Simulation summary

2H-silver gallium oxide in P6_3/mmc | r²SCAN (remark: doubtful) | direction-averaged hole mass mh (harmonic mean) 1.318 m0
wurtzite aluminum nitride in P6_3mc, biaxially strained by +2% in the (0001) plane | LDA | direction-averaged hole mass mh (harmonic mean) 0.653 m0
BAlP2 in P3m1 | GGA-PBEsol (remark: doubtful: the gap is so narrow that the bands may be inverted) | direction-averaged hole mass mh (harmonic mean) 0.410 m0
GaAlN2 in R3m | GGA-PBEsol | direction-averaged hole mass mh (harmonic mean) 0.502 m0 | GH 112.0 GPa | Young's modulus (Voigt–Reuss–Hill average) 282.0 GPa | elastic modulus C11 382.9 GPa | elastic modulus C12 119.7 GPa
MgCd2Te3 in P3m1 | LDA | direction-averaged hole mass mh (harmonic mean) 0.204 m0
wurtzite ZnS in P63mc, -3% uniaxial strain along [0001], other dimensions held | r²SCAN | direction-averaged hole mass mh (harmonic mean) 0.454 m0 [expt.: unstrained ZnS (P63mc): hole mass 0.49 m_e (in the basal plane, top)]
zinc-blende tin carbide | GGA-PBEsol | direction-averaged hole mass mh (harmonic mean) 0.178 m0 | GH 88.22 GPa | Young's modulus (Voigt–Reuss–Hill average) 217.4 GPa | elastic modulus C11 210.5 GPa | elastic modulus C12 97.61 GPa
CaMg2Bi2 in P-3m1 | WC | direction-averaged hole mass mh (harmonic mean) 0.096 m0 [expt.: hole mass 0.46 m_e (single crystal, density-of-states mass from room-temperature Seebeck and Hall data)]
antifluorite Rb2Se in Fm-3m, -1.2% biaxial strain in the (001) plane | r²SCAN (remark: doubtful) | direction-averaged hole mass mh (harmonic mean) 2.555 m0
zinc-blende ZnSe in F-43m, [001] axis strained uniaxially by +2% | rSCAN | direction-averaged hole mass mh (harmonic mean) 0.276 m0 | elastic strain energy 1.494 meV per atom | uniaxial stress (+ tensile, − compressive) 1.098 GPa [expt.: unstrained ZnSe (zincblende, F-43m): hole mass 0.6 m_e]
potassium lanthanum sulfide in R-3m | GGA-PBEsol | direction-averaged hole mass mh (harmonic mean) 0.760 m0
fluorite CdF2 in Fm-3m, +0.8% biaxial strain in the (001) plane | MS2 (remark: doubtful) | direction-averaged hole mass mh (harmonic mean) 2.764 m0
ScGaN2 in P3m1, biaxially strained by +2% in the (0001) plane | r²SCAN | direction-averaged hole mass mh (harmonic mean) 1.162 m0 | elastic strain energy 7.380 meV per atom | average in-plane normal stress (+ tensile, − compressive) 4.390 GPa
B2NP in I-42d | vdW-DF-C09 | direction-averaged hole mass mh (harmonic mean) 1.029 m0
half-Heusler zirconium nickel tin | GGA-PBE | direction-averaged hole mass mh (harmonic mean) 0.639 m0
GaAl2BN4 in I-42m, biaxially strained by +1.6% in the (100) plane | revTPSS | direction-averaged hole mass mh (harmonic mean) 0.553 m0 | elastic strain energy 4.914 meV per atom | average in-plane normal stress (+ tensile, − compressive) 5.312 GPa
clausthalite (lead selenide), biaxially strained by +1.5% in the (001) plane | r²SCAN | direction-averaged hole mass mh (harmonic mean) 0.141 m0 | elastic strain energy 5.163 meV per atom | average in-plane normal stress (+ tensile, − compressive) 1.892 GPa [expt.: unstrained PbSe (Fm-3m): hole mass 0.34 m_e (300 K)]
rock-salt RbI in Fm-3m | rev-vdW-DF2 | direction-averaged hole mass mh (harmonic mean) 0.975 m0
ZrSiC2 in P3m1, [11-20] axis strained uniaxially by +2.4% | r²SCAN (remark: doubtful) | direction-averaged hole mass mh (harmonic mean) 0.339 m0
copper vanadium selenide in P-43m | PW91 | direction-averaged hole mass mh (harmonic mean) 0.610 m0
Li8TeO3 in Pm-3m | GGA-PBE (remark: doubtful) | direction-averaged hole mass mh (harmonic mean) 1.087 m0
calcite-type cadmium carbonate | GGA-PBEsol | direction-averaged hole mass mh (harmonic mean) 1.641 m0 | GH 35.05 GPa | Young's modulus (Voigt–Reuss–Hill average) 94.47 GPa | elastic modulus C11 189.6 GPa | elastic modulus C12 99.27 GPa
cubic aluminum phosphide, biaxially strained by +1.5% in the (001) plane | GGA-PBEsol | direction-averaged hole mass mh (harmonic mean) 0.334 m0 | elastic strain energy 3.499 meV per atom | average in-plane normal stress (+ tensile, − compressive) 1.801 GPa
Pb2MgS2Se in P-3m1 | GGA-PBEsol (remark: doubtful: the gap is so narrow that the bands may be inverted) | direction-averaged hole mass mh (harmonic mean) 0.230 m0
BeCdSSe in P3m1, biaxially strained by -2.25% in the (0001) plane | optB86b-vdW | direction-averaged hole mass mh (harmonic mean) 0.303 m0 | elastic strain energy 7.601 meV per atom | average in-plane normal stress (+ tensile, − compressive) -2.513 GPa
TiCoAs in F-43m, on the lattice of TiCoSb | LDA (remark: doubtful) | direction-averaged hole mass mh (harmonic mean) 0.685 m0
germanium carbide in R-3m, +2.4% [0001] uniaxial strain, lateral dimensions fixed | GFN1-xTB (tight binding) | direction-averaged hole mass mh (harmonic mean) 0.216 m0 | elastic strain energy 7.657 meV per atom | uniaxial stress (+ tensile, − compressive) 7.581 GPa
zinc-blende GaP in F-43m, +2.4% biaxial strain in the (001) plane, other dimensions held | SCAN | direction-averaged hole mass mh (harmonic mean) 0.196 m0 | elastic strain energy 17.09 meV per atom | average in-plane normal stress (+ tensile, − compressive) 4.588 GPa [expt.: unstrained GaP (F-43m): hole mass 0.67 m_e (300 K)]
lanthanum oxyselenide in P-3m1, [0001] axis strained uniaxially by +2.25% | GGA-PBEsol | direction-averaged hole mass mh (harmonic mean) 0.879 m0 | elastic strain energy 3.905 meV per atom | uniaxial stress (+ tensile, − compressive) 2.856 GPa
MgHgS2 in P-4m2, biaxially strained by -2% in the (001) plane | PBE+D3 | direction-averaged hole mass mh (harmonic mean) 0.388 m0 | elastic strain energy 2.327 meV per atom | average in-plane normal stress (+ tensile, − compressive) -0.785 GPa
cubic calcium fluoride, biaxially strained by -2% in the (001) plane | r²SCAN+rVV10 | direction-averaged hole mass mh (harmonic mean) 1.875 m0
sodium hexafluoroantimonate in Fm-3m, [111] axis strained uniaxially by +1.5% | LDA (remark: doubtful) | direction-averaged hole mass mh (harmonic mean) 4.229 m0